PBEsol predicts that BaPdS2 (Cmcm) (biaxially strained by -1% in the (001) plane) has an energy difference ΔE with respect to the unstrained lattice of 1.854 meV/atom and a mean in-plane normal stress in the tension-positive convention of -1.144 GPa.

r2SCAN gives ZnIn3AsTe4 (P1) a cell length a of 7.582 Å, a lattice parameter b of 7.590 Å, a cell parameter along the c axis of 11.60 Å, a crystallographic density Dx of 5.555 g/cm^3 and a mean distance to the closest neighbouring atom of 2.645 Å.

PET-OMAD-S (machine-learned potential) predicts that wurtz-stannite CZGeSe (biaxially strained by +1.6% in the (100) plane) has an energy difference ΔE with respect to the unstrained lattice of 3.879 meV/atom and a mean in-plane normal stress in the tension-positive convention of 1.787 GPa.

r2SCAN gives In2AsSb (F-43m) an energy relative to the R3m ordering of 0.120 meV/atom.

HSE06 gives Co2Pt (Cmcm) (parallel spins) a net spin moment of 1.51 Bohr magnetons per atom.

PBEsol predicts that corundum-type In2O3 (R-3c) (remark: without LO-TO splitting) has a top zone-centre optical mode of 589 cm^-1. In the lab, In2O3 (R-3c) shows a highest zone-centre phonon of 590 cm⁻¹ (the highest Raman-active mode, of Eg symmetry, at room temperature, by Raman scattering, on a powder).

PBEsol predicts that Ni3Au8 (C2/m) (remark: doubtful: the average over energy may be far from the value at the Fermi level itself, and can even change the other way) has a density of states within about 0.4 eV of the Fermi energy of 0.904 states/eV per atom.

HSE06 gives Cs2Li2RhO4 (Immm) (biaxially strained by +2% in the (001) plane) a computed electronic band gap of 1.84 eV.

PBEsol gives Ga5As2Sb3 (I-4m2) (+2.4% axial strain along [110] at fixed cross-section) an energy difference ΔE with respect to the unstrained lattice of 3.856 meV/atom and a σ_uniaxial (tensile > 0) of 2.103 GPa.

PBEsol gives Nb5Ir4Pd (P4/mmm) a volume per atom of 15.6 Å³ per atom.

PBEsol gives TiNi2In (P4/mmm) a lowest zone-center optical phonon frequency (negative if imaginary) of 110.9 cm^-1.

rev-vdW-DF2 gives GaSiTe3 (C2/m) (remark: doubtful: the gap is so narrow that the bands may be crossed or inverted) a computed direct band gap of 0.191 eV.

MACE-MPA-0 (machine-learned potential) predicts that Sr3Sb2O8 (R-3m) (remark: doubtful: the cell is unstable against strain in DFT) has an elastic stiffness c11 of 102.0 GPa, an elastic stiffness c12 of 42.30 GPa, an elastic stiffness c13 of 64.47 GPa, an elastic stiffness c33 of 206.7 GPa and an elastic stiffness c44 of -31.50 GPa.

LDA (VWN) gives B3Sb2As (P3m1) a hole effective mass (harmonic mean over directions) of 0.217 m_e.

HSE06+D3(BJ) gives C34H20F4O2 (P-1) (at 4.5 GPa) (remark: doubtful) an electron effective mass m* of 2.17 m_e.

r2SCAN+rVV10 gives Ba2Zr2N5 (P4/mmm) a heat of formation of -1.06 eV/atom.